Task: estimate the hybrid DFT (HSE06) result for PbO in P6<sub>3</sub>mc, No. 186.
Answer: theoretical minimum direct band gap 2.602 eV
As measured, PbO (P4/nmm) has a smallest direct gap of 2.84 eV (300 K, optical absorption).

Q: What does PET-OMat-S (machine-learned potential) give for CdRuGa in Cmcm, No. 63?
A: The enthalpy of formation is 0.01 eV per atom.

Task: estimate the BEEF-vdW result for TiCu<sub>5</sub> in F-43m, No. 216 (+1.5% uniaxial deformation along [110], cell otherwise fixed).
Answer: near-Fermi-level density of states (DOS, window half-width ≈ 0.2 eV) 0.716 states/eV per atom, energy relative to the unstrained structure 1.703 meV per atom and stress along the uniaxial loading direction (positive for tension) 2.951 GPa

Q: What does DFT-PBEsol give for KNbO3 in Amm2 (at 10 GPa)?
A: The theoretical energy gap is 1.76 eV.